Computed values

[r2SCAN meta-GGA] LiNbO3-type magnesium metastannate: volume per atom = 11 Å3/atom
[r2SCAN meta-GGA] HfPt2 in Cmcm: volume per atom = 17 Å3/atom
[r2SCAN meta-GGA] Cu2GaAlSe2S2 in C2: volume per atom = 20 Å3/atom
[r²SCAN+rVV10] schafarzikite-type zinc antimonite: volume per atom = 15 Å3/atom; vs measured: volume 15.28 Å³/atom (diffraction)
[r2SCAN meta-GGA] TbCu2Al3 in P6/mmm: volume per atom = 16 Å3/atom
[r2SCAN meta-GGA] Ni3Si2Zr in C2/m: volume per atom = 13 Å3/atom
[r2SCAN meta-GGA] CoGe6Y2 in Fm-3m: volume per atom = 19 Å3/atom
[r2SCAN meta-GGA] MgAlO(PO4) in P21/c: volume per atom = 12 Å3/atom
[r2SCAN meta-GGA] LaPd6Sn4 in P-6m2: volume per atom = 20 Å3/atom
[r2SCAN meta-GGA] InLaPd2 in P6_3/mmc: volume per atom = 22 Å3/atom; vs measured: volume 21.84 Å³/atom (293 K, diffraction)
[B3LYP] InO24Pb7Zr8 in P1: volume per atom = 15 Å3/atom
[HSE06+D3] ZrW7S16 in R3m: volume per atom = 17 Å3/atom
[r²SCAN+rVV10] CdSe3Zn2 in Cc: volume per atom = 24 Å3/atom
[r2SCAN meta-GGA] SrCd4Sn2 in Cmmm: volume per atom = 26 Å3/atom
[r2SCAN meta-GGA] LiSc4Se5 in I4/m: volume per atom = 20 Å3/atom
[r2SCAN meta-GGA] CaO3Sn2 in Pnma: volume per atom = 18 Å3/atom
[r2SCAN meta-GGA] Cu2HfSn in Fm-3m: volume per atom = 16 Å3/atom
[r2SCAN meta-GGA] KBePO4 (potassium beryllium phosphate) in Pna2_1: volume per atom = 12 Å3/atom; vs measured: volume 12.51 Å³/atom (diffraction)
[HSE06 hybrid DFT] Ag2Se4SiZn in Pc: volume per atom = 25 Å3/atom
[r2SCAN meta-GGA] SeTeZn2 in R3m: volume per atom = 26 Å3/atom
[r2SCAN meta-GGA] CdCu2S3SeSi in Pmn2_1: volume per atom = 20 Å3/atom
[HSE06+D3] CdGa4P4S in R3m: volume per atom = 21 Å3/atom
[HSE06 hybrid DFT] MgZrMo3O12 (magnesium zirconium molybdate) in Pna2_1: volume per atom = 18 Å3/atom; vs measured: volume 17.60 Å³/atom (298 K, diffraction)
[r2SCAN meta-GGA] B2Pd5 in C2/c: volume per atom = 12 Å3/atom; vs measured: volume 12.26 Å³/atom (diffraction)